tetragonal Al2SbAs in No. 122 | r2SCAN+rVV10 | magnetic moment per atom: 0.0 μ_B/atom
rhombohedral LuBi3O6 in No. 148 | DFT-r2SCAN | magnetic moment per atom: 0.0 μ_B/atom
EuTiO3 in Pm-3m | DFT-r2SCAN (remark: the magnetic order is undecided) | magnetic moment per atom: 0.0 μ_B/atom; vs expt.: EuTiO3 (perovskite, slightly tetragonal at low temperature, I4/mcm): saturation moment per atom 1.346 μB (powder, SQUID magnetometry)
Heusler ScCu2In in Fm-3m | DFT-r2SCAN | magnetic moment per atom: 0.0 μ_B/atom
Y4GaN3 in P63/mmc | DFT-r2SCAN | magnetic moment per atom: 0.0 μ_B/atom
L12 ScAl3 | DFT-r2SCAN | magnetic moment per atom: 0.0 μ_B/atom
Zn2Sn2Sb3N in C2 | DFT-r2SCAN | magnetic moment per atom: 0.0 μ_B/atom
tetragonal ThCo2As2 in No. 129 | DFT-r2SCAN (remark: the magnetic order is undecided) | magnetic moment per atom: 0.0 μ_B/atom
tetragonal La2Ni4ZnGe3 in No. 115 | DFT-r2SCAN | magnetic moment per atom: 0.0 μ_B/atom
alpha-RbN3 | r2SCAN+rVV10 | magnetic moment per atom: 0.0 μ_B/atom
rock-salt TaC in Fm-3m | r2SCAN+rVV10 | magnetic moment per atom: 0.0 μ_B/atom
wurtsalt ZnZrN2 in P3m1 | DFT-r2SCAN | magnetic moment per atom: 0.0 μ_B/atom